DFT results

Experimentally, Gd2O2Se (P-3m1) has a band gap of 3.6 eV (powder). When gadolinium oxyselenide [P-3m1] is calculated with HSE06, the calculated least direct gap is 3.36 eV.

When InMg2AgS4 [Pmn21] is calculated with HSE06, the calculated least direct gap is 2.90 eV.

We ran HSE06 on AlGeSe3 [R-3] and found that its calculated least direct gap is 2.57 eV.

We ran HSE06 on Sr2GaSbO6 [I4/m] and found that its calculated least direct gap is 3.34 eV.

We ran HSE06 on Rb2CuTaS4 [Fddd] and found that its calculated least direct gap is 3.60 eV and its calculated band gap with spin-orbit coupling is 3.40 eV.

When Pd3K2Se4 [Fddd] is calculated with HSE06, the calculated least direct gap is 1.62 eV and the calculated band gap with spin-orbit coupling is 1.45 eV.

When AlCd2AgSe4 [I-42m] is calculated with HSE06, the calculated least direct gap is 1.81 eV, the density is 5.22 g/cm³ and the energy above competing phases is -1 meV/atom.

When ULaO4 [R-3m] is calculated with r²SCAN, the calculated least direct gap is 0.91 eV.

We ran HSE06 on IrS4 [C2/m] and found that its calculated least direct gap is 2.12 eV.

We ran HSE06 on Mg2Nb2O7 [P21/c] and found that its calculated least direct gap is 5.51 eV.

When Er2BaSe4 [Pnma] is calculated with HSE06 (remark: 4f levels left out), the calculated least direct gap is 2.10 eV and the calculated band gap with spin-orbit coupling is 1.99 eV.

When Sr8RhPa3F44 [P1] is calculated with HSE06, the calculated least direct gap is 1.15 eV.

We ran HSE06 on AgAsTeO6 [P-31c] and found that its calculated least direct gap is 2.11 eV.

When CsNiS3C3N3 [P21/c] is calculated with HSE06, the calculated least direct gap is 3.41 eV and the calculated band gap with spin-orbit coupling is 3.39 eV.

When UCaSr2O6 [P21/c] is calculated with HSE06, the calculated least direct gap is 4.17 eV.

When Cu2S (γ (chalcocite), P21/c) is measured, the smallest direct gap is 1.83 eV (film, 300 K, transmission and reflection). When tetragonal chalcocite (copper(I) sulfide) is calculated with HSE06, the calculated least direct gap is 1.89 eV.

When CaAsP2 [P-1] is calculated with HSE06, the calculated least direct gap is 0.36 eV, the calculated band gap with spin-orbit coupling is 0.36 eV, the density is 3.44 g/cm³ and the energy above competing phases is 13 meV/atom.

When MgCu2SiTe3Se [Cm] is calculated with HSE06, the calculated least direct gap is 1.64 eV.

We ran HSE06 on titanium(IV) carbonate [Pa-3] and found that its calculated least direct gap is 3.83 eV.

We ran PBE0 on Ti2CaF10 [C2/m] and found that its calculated least direct gap is 7.42 eV, its density is 2.50 g/cm³ and its energy above competing phases is 31 meV/atom.

We ran HSE06 on MnAs2O6 [P-31m] and found that its calculated least direct gap is 3.72 eV and its calculated band gap with spin-orbit coupling is 3.61 eV.

We ran HSE06 on ordered GeTe0.25Se0.75 [Pmn21] and found that its calculated least direct gap is 0.94 eV.

When calcite-type zinc carbonate is calculated with HSE06, the calculated least direct gap is 6.84 eV.

Experimentally, Ag3Ge5P6 (I-43m) has a band gap of 0.76 eV (single crystal, p-type). When Ag3Ge5P6 [I-43m] is calculated with HSE06, the calculated least direct gap is 0.97 eV.